1. KTP-type RTA: PBE0 volume 15.0 Å³ per atom [measured: volume = 14.78 Å³/atom (10 K, diffraction)]
2. Ba9SrTi10O30 (space group P4): DFT-r2SCAN volume 12.9 Å³ per atom
3. spinel trisilicon tetranitride: DFT-r2SCAN volume 8.2 Å³ per atom [measured: Si3N4 (P63/m): volume = 10.39 Å³/atom (200 K, diffraction)]
4. RhAs3 (space group Im-3): DFT (LDA) volume 18.5 Å³ per atom [measured: volume = 18.86 Å³/atom (diffraction)]
5. Bi2MnTe4 (space group R-3m): revPBE+D3 (remark: D3 may have made this false) volume 29.7 Å³ per atom [measured: volume = 31.69 Å³/atom (diffraction)]
6. AuBe5-type ZrNi5 (space group F-43m): HSEsol volume 12.0 Å³ per atom
7. SbSeI (antimony selenide iodide) (space group Pnma): DFT-r2SCAN volume 34.0 Å³ per atom [measured: volume = 31.15 Å³/atom (diffraction)]
8. Mn3Ta2O8 (space group I41/a): revTPSS volume 11.9 Å³ per atom [measured: volume = 11.81 Å³/atom (100 K, diffraction)]
9. BaCuTeF (space group P4/nmm): DFT-PBEsol volume 22.1 Å³ per atom
10. RbCuZrS3 (space group Cmcm): r2SCAN+D3 volume 22.1 Å³ per atom
11. alpha-hexaboron monoxide: optB86b-vdW volume 7.4 Å³ per atom [measured: volume = 7.37 Å³/atom (diffraction)]
12. hexagonal FeGe (space group P6/mmm): r2SCANh volume 15.3 Å³ per atom [measured: FeGe (P213): volume = 12.89 Å³/atom (diffraction)]
13. hexagonal Laves phase CaMg2: HSE06+D3 volume 26.8 Å³ per atom [measured: volume = 28.62 Å³/atom (diffraction)]
14. α-dysprosium sesquisulfide: BEEF-vdW volume 21.8 Å³ per atom [measured: volume = 21.40 Å³/atom (diffraction)]
15. cubic caesium silver bismuth bromide: HSEsol volume 35.1 Å³ per atom
16. pseudobrookite magnesium dititanate: HSEsol volume 11.1 Å³ per atom [measured: volume = 11.37 Å³/atom (diffraction)]
17. LiV3O8 (lithium trivanadate) (space group P21/m): vdW-DF3-opt2 volume 11.2 Å³ per atom [measured: volume = 11.48 Å³/atom (diffraction)]
18. monoclinic KClO3 (space group P21/m): r2SCAN0 volume 16.8 Å³ per atom [measured: volume = 17.05 Å³/atom (diffraction)]
19. rock-salt lanthanum monosulphide (space group Fm-3m): r2SCAN+D3 volume 25.1 Å³ per atom [measured: volume = 24.24 Å³/atom (diffraction)]
20. D03 Fe3Ga: revPBE volume 12.3 Å³ per atom [measured: Fe3Ga (Pm-3m): volume = 12.67 Å³/atom (diffraction)]
21. cotunnite-type tin dichloride (space group Pnma): AM05 (remark: it relaxed far from the starting structure) volume 45.0 Å³ per atom [measured: volume = 26.49 Å³/atom (diffraction)]
22. monoclinic potassium ytterbium double tungstate: r2SCAN0 volume 12.7 Å³ per atom
23. SrMgSnSe4 (space group Fdd2): r2SCAN+rVV10 volume 28.6 Å³ per atom [measured: volume = 28.47 Å³/atom (293 K, diffraction)]
24. orthorhombic PtSi (space group Pnma): HSE06+D3 volume 14.3 Å³ per atom [measured: volume = 14.95 Å³/atom (diffraction)]
25. Zr5Sn3 (space group P63/mcm): DFT-PBE volume 22.9 Å³ per atom
26. antifluorite dilithium telluride: SCAN volume 23.1 Å³ per atom [measured: volume = 22.93 Å³/atom (diffraction)]
27. VOCl (vanadium oxymonochloride) (space group Pmmn): BLYP (remark: it relaxed far from the starting structure) volume 29.3 Å³ per atom [measured: volume = 16.44 Å³/atom (diffraction)]
28. tetragonal potassium hyperoxide (space group I4/mmm): rev-vdW-DF2 volume 16.6 Å³ per atom [measured: volume = 18.16 Å³/atom (diffraction)]
29. B2 NiGa (space group Pm-3m): rev-vdW-DF2 volume 12.2 Å³ per atom [measured: volume = 12.09 Å³/atom (diffraction)]
30. orthorhombic lanthanum iron oxide (space group Pnma): DFT (LDA) volume 10.7 Å³ per atom [measured: volume = 12.10 Å³/atom (50 K, diffraction)]
31. NbN (niobium(III) nitride) (space group Fm-3m): vdW-DF2 volume 11.6 Å³ per atom [measured: volume = 10.52 Å³/atom (diffraction)]
32. delta-aluminum oxide hydroxide (space group Pmn21): HSE06+D3 volume 6.9 Å³ per atom [measured: volume = 7.05 Å³/atom (diffraction)]